With SevenNet-0 (machine-learned potential), we obtain for a Si-for-Ga substitution in zincblende gallium nitride in F-43m (substituted fraction x = 1/16) a substitution energy of -0.99 eV. Calculations on the neutral S vacancy in HfSSe in P-3m1 (supercell of 24 atoms) with DFT (LDA) (remark: doubtful) yield a total spin moment per cell of 0.338 Bohr magnetons and a largest on-site spin moment of 0.025 Bohr magnetons. With DFT-PBEsol, we obtain for the (11-20) face of ScInN<sub>2</sub> in R-3m (t<sub>film</sub> = 4.9 Å) a mean nearest-neighbor separation of 2.188 angstrom, a separation of the film's two opposite outermost atomic planes of 3.316 angstrom and a shortest interatomic contact of 2.080 angstrom. With DFT-PBEsol, we obtain for a N-for-O substitution (next to 2 Ge and 1 Si) in GeSiO<sub>4</sub> in P-42<sub>1</sub>m (N doping level: 6.25%) (remark: doubtful) a largest on-site spin moment of 0.523 Bohr magnetons. Calculations on the (101) face of dizirconium silicide in I4/mcm (t<sub>film</sub> = 6.2 Å) with vdW-DF-cx yield a workfunction of 2.97 eV. In experiments on In (I4/mmm), the volume is 25.49 Å³/atom (diffraction). Calculations on indium in Cmce with DFT-PBEsol yield a volume of 27.8 Å^3/atom. With DFT-HSE06, we obtain for Ga substituting for Si in SiC in I-4m2 (under -1.2% of biaxial strain in the (001) plane, 1 in 16) (remark: doubtful) a total spin moment per cell of 0.000 Bohr magnetons and a largest on-site spin moment of 0.000 Bohr magnetons. With revPBE, we obtain for a S-for-Br substitution in lithium bromide in I4/mmm (biaxial ε<sub>∥</sub> = +2% on (001), doping level 1/16) (remark: doubtful: it includes the strain energy of another functional's geometry) a substitution energy of 2.64 eV. With PET-OMat-S (machine-learned potential), we obtain for Ag<sub>2</sub>PdSn in Pmmn a volume of 18.2 Å^3/atom. With DFT-PBEsol, we obtain for the (11-20) face of CdZnSeTe in P3m1 (t<sub>film</sub> = 6.4 Å) a surface energy of 0.32 J/m2. Calculations on Cr<sub>2</sub>PAs in Pmn2<sub>1</sub> with PET-OMat-S (machine-learned potential) yield a G<sub>Hill</sub> of 97.21 GPa, an aggregate Young's modulus Y (VRH) of 223.4 GPa, a Hill-averaged Poisson ratio of 0.149, a longitudinal sound velocity v<sub>l</sub> (polycrystalline) of 6.010 km s⁻¹, a speed of sound (shear waves, polycrystal) of 3.859 km s⁻¹ and a θ<sub>D</sub> from elastic constants of 531.9 K. With DFT-PBE, we obtain for the (001) face of YIn<sub>2</sub>N<sub>3</sub> in Immm (t<sub>film</sub> = 10.0 Å) a workfunction of 4.90 eV.